formula, space group, case, functional, remark, result, measured
tetragonal Hf2TaC3, I4/mmm, -, PET-OMat-S (machine-learned potential), -, V/N 12.0 Å3/atom, -
Mo2Re2ZnAl, Cm, -, GGA-PBE, -, mean density of states in a window of roughly ±0.2 eV centred on EF 0.557 states/eV per atom, -
rhombohedral In4P3Sb, R3m, -, GFN1-xTB (tight binding), without LO-TO splitting, highest-frequency Γ mode without LO–TO splitting 337 cm^-1, -
trigonal AlYO3, P3m1, "(0001) biaxial strain, ε = -1%", GGA-PBE, -, energy relative to the unstrained structure 2.353 meV atom⁻¹; mean in-plane stress (negative in compression) -2.969 GPa, -
tetragonal Co2HfSi2, I4/mmm, "(001) biaxial strain, ε = +0.8%", MACE-MPA-0 (machine-learned potential), -, energy relative to the unstrained structure 1.341 meV atom⁻¹; mean in-plane stress (negative in compression) 1.978 GPa, -
hexagonal Sn2CGe, P6_3mc, "(0001) biaxial strain, ε = +2%", GGA-PBEsol, -, V/N 22.5 Å3/atom, -
SiGe, P63mc, -3% biaxial strain in the (11-20) plane, GFN1-xTB (tight binding), -, energy relative to the unstrained structure 18.79 meV atom⁻¹; mean in-plane stress (negative in compression) -4.135 GPa, -
AuNiIn, P63/mmc, -, SevenNet-0 (machine-learned potential), -, formation enthalpy -0.08 eV per atom, -
tetragonal WGeSi, P4mm, -, MACE-MPA-0 (machine-learned potential), -, bulk elastic modulus 224 GPa, -
orthorhombic AlB3N4, Pmm2, -, PET-OMAD-S+D3(BJ) (machine-learned potential), -, V/N 10.3 Å3/atom, -
rutile germanium dioxide, P4_2/mnm, "(001) biaxial strain, ε = +0.5%", GGA-PBEsol, -, total (electronic + ionic) dielectric constant 14.3, "unstrained GeO2 (P42/mnm): static permittivity = 14.5 (single crystal, in the basal plane, infrared reflectance)"
tetragonal YFe4Al8, I4/mmm, "(001) biaxial strain, ε = +0.8%", GGA-PBEsol, -, a-axis lattice constant 8.684 Å; cell parameter along the c axis 4.957 Å; ρ_calc 4.692 g/cc; average nearest-neighbor distance 2.569 Å; shortest Al–neighbor distance in the first coordination shell 2.513 Å; maximum first-shell Al–neighbour separation r_max 3.163 Å, "unstrained YFe4Al8 (CeMn4Al8 type (ordered ThMn12), I4/mmm): a = 8.72, c = 5.04 Å (X-ray diffraction)"
hexagonal chromium disilicide (CrSi2), P6_422, -2.4% strain applied along the [0001] axis, DFT-LDA, -, energy relative to the unstrained structure 8.728 meV atom⁻¹; σ_uniaxial (tensile > 0) -10.37 GPa, -
rhombohedral PbZnSeTe, R3m, -, GGA-PBE, -, CBM effective mass 0.22 m_e, -
monoclinic ZrSiC2, Cm, -, GGA-PBE, doubtful: it includes the strain energy of another functional's geometry, formation enthalpy -0.04 eV per atom, -
orthorhombic Ti3MoSi8, C222, "(001) biaxial strain, ε = +0.5%", CHGNet 0.3.0 (machine-learned potential), -, V/N 14.1 Å3/atom, -
C14 Laves phase CaLi2, P6_3/mmc, keeping the CaMg2 lattice, GGA-PBE, -, mean density of states in a window of roughly ±0.4 eV centred on EF 0.717 states/eV per atom, -
monoclinic InGaSb2, Cm, -, r2SCANh, -, calculated bandgap energy 0.38 eV, "Ga0.5In0.5Sb (alloy, F-43m): band gap = 0.43 eV"
CdZn2Ga2O6, R3m, -, GGA-PBEsol, doubtful: the gap is so narrow that the bands may be inverted, CBM effective mass 0.13 m_e, -
tetragonal Ba2TiTaO6, P4/mmm, -, MACE-MPA-0 (machine-learned potential), without LO-TO splitting, highest-frequency Γ mode without LO–TO splitting 556 cm^-1, -
monoclinic Mo4S7Se, Pm, "(001) biaxial strain, ε = -3%", PBE+D3(BJ), -, a-axis lattice constant 5.315 Å; b-axis lattice constant 3.070 Å; cell parameter along the c axis 12.31 Å; ρ_calc 5.682 g/cc; average nearest-neighbor distance 2.390 Å; shortest Se–neighbor distance in the first coordination shell 2.506 Å, -
trigonal Ga2CS, P3m1, "(0001) biaxial strain, ε = +1%", r²SCAN, -, energy relative to the unstrained structure 2.733 meV atom⁻¹; mean in-plane stress (negative in compression) 2.690 GPa, -
In2SeS, -, ultrathin sheet, r²SCAN, -, IP 6.38 eV, -
orthorhombic MoNbS4, Cmmm, -, r²SCAN, -, mean density of states in a window of roughly ±0.2 eV centred on EF 0.653 states/eV per atom, -
auricupride (AuCu3), -, -, GGA-PBE, doubtful, average electron speed at the Fermi level 8.584 10⁵ m/s, -
hexagonal Ge3Si3N8, P-6, "(0001) biaxial strain, ε = -1%", GGA-PBEsol, -, out-of-plane strain normal to (0001) 0.447 %, -
hexagonal hafnium silicate (HfSiO4), P-6m2, "(10-10) biaxial strain, ε = +2%", r²SCAN, -, "lowest optical-branch frequency at the BZ center (negative for an imaginary mode) 26.95 cm^-1; relative permittivity εr (electronic contribution, averaged over directions) 2.164; isotropically averaged refractive index n(λ → ∞) 1.471", unstrained HfSiO4 (phase not stated): electronic permittivity = 3.8
orthorhombic CoCu3, Cmmm, -, LAK, doubtful: it includes the strain energy of another functional's geometry, formation enthalpy 0.15 eV per atom, -
rhombohedral CdHgS2, R3m, -, r2SCAN+rVV10, -, formation enthalpy -0.37 eV per atom, -
C14 TiCr2, -, -, GGA-PBE, doubtful, mean density of states in a window of roughly ±0.4 eV centred on EF 0.794 states/eV per atom, -
monoclinic ZrSnS2Se2, Pm, "(100) biaxial strain, ε = +2.4%", PBE+D3(BJ), -, a-axis lattice constant 5.744 Å; b-axis lattice constant 3.767 Å; cell parameter along the c axis 6.731 Å; ρ_calc 4.927 g/cc; average nearest-neighbor distance 2.599 Å; shortest Se–neighbor distance in the first coordination shell 2.680 Å, -
Zr2CN, R-3m, +1.5% biaxial strain in the (0001) plane, PBE+SOC, -, mean density of states in a window of roughly ±0.2 eV centred on EF 0.252 states/eV per atom; average electron speed at the Fermi level 7.957 10⁵ m/s, -